Benchmark for C9H7Br2NO2 (Cc)

Volume: calculated: r2SCAN+rVV10 11.39 Å³/atom | experiment: 11.96 Å³/atom (213 K, diffraction)